Calculated properties

Calculations on HfWN2 in P-3m1 with DFT (PBE) yield a density of states at the Fermi level of 0.182 states/eV per atom and a mean Fermi velocity of 4.160 10⁵ m/s.

Calculations on Mn2Fe3Co3 in Pmm2 (uniaxial strain ε = +3.6% along [100]) with MACE-MPA-0 (machine-learned potential) yield a volume of 11 Å³/atom.

Calculations on YGe2SbTe5 in P3m1 with rev-vdW-DF2 yield a volume of 30 Å³/atom.

Calculations on rock-salt CrN (uniaxial strain ε = -1% along [111]) with r2SCAN meta-GGA (remark: not the ground state) yield a mean Fermi velocity of 2.573 10⁵ m/s, a spin polarisation near the Fermi level of 74.76 % and a largest spin moment on one atom of 2.855 μB. Experimentally, unstrained CrN (Fm-3m) has an ordered moment of 2.4 μB (for Cr, in the orthorhombic phase below the Néel point, by neutron diffraction).

With GLLB-SC, we obtain for Hf3Si3N8 in R3 a calculated band gap of 4.9 eV.

With DFT (PBEsol), we obtain for Ta2N in P-3m1 (-3.6% uniaxial strain along [0001], other dimensions held) a density of states within about 0.2 eV of the Fermi level of 0.350 states/eV per atom, a mean Fermi velocity of 6.886 10⁵ m/s, an energy relative to the unstrained cell of 26.77 meV/atom and a uniaxial stress, positive in tension of -18.69 GPa.

With AM05, we obtain for InGaAlN3 in P3m1 (at p = 1.5 GPa) a calculated band gap of 0.9 eV.

Calculations on a sheet of InS (+2.4% uniaxial strain along a shortest lattice vector) with DFT (PBEsol) yield a mean distance to the nearest neighbour of 2.516 Å, a height between the outermost atoms of 5.124 Å, a shortest distance from S to its first shell of neighbours of 2.516 Å, a longest distance from S to its first shell of neighbours of 2.530 Å and a transverse strain in the plane of -0.778 %.

With rev-vdW-DF2, we obtain for a sheet of Sn2SSe (+2.4% uniaxial strain along a shortest lattice vector) (remark: doubtful) an ionization potential of 4.5 eV.

Calculations on SiO2 in P6_222 (under uniaxial strain of +3% in the [0001] direction, other dimensions fixed) with HSE06@PBE yield a calculated band gap of 7.3 eV. Measurements on unstrained SiO2 (amorphous, fused silica) find a band gap of 8.9 eV.

Calculations on Sr2RuO2S2 in Imm2 ((001) biaxial strain, ε∥ = +2%, ε⊥ = 0) with DFT (PBEsol) yield a calculated band gap of 0.0 eV.

Calculations on Ba2LaRuO6 in R-3 (at 10 GPa) with DFT (PBEsol) yield a largest spin moment on one atom of 1.857 μB. Experimentally, Ba2LaRuO6 (P-1) at ambient pressure has an ordered moment of 1.96 μB (powder, for Ru, neutron diffraction).

Calculations on MoReTe4 in P-6m2 with DFT (PBE) yield a density of states within about 0.2 eV of the Fermi level of 0.644 states/eV per atom, a largest spin moment on one atom of 0.053 μB and a spin polarisation near the Fermi level of 27.83 %.

With DFT-LDA, we obtain for MoMn3O8 in P2/m a density of states within about 0.4 eV of the Fermi level of 0.363 states/eV per atom, a spin polarisation near the Fermi level of -1.31 % and a largest spin moment on one atom of 2.800 μB.

Calculations on LiNbO3 in C2/m (biaxially strained by +0.5% in the (001) plane) with DFT (PBEsol) yield a hole mass (harmonic mean over directions) of 1.488 m_e, an energy relative to the unstrained cell of 0.230 meV/atom and a mean in-plane stress, positive in tension of 1.239 GPa.

With HSE06@PBE, we obtain for RbLiF2 in C2/c (+2% uniaxial strain along [100], other dimensions held) a calculated band gap of 8.5 eV.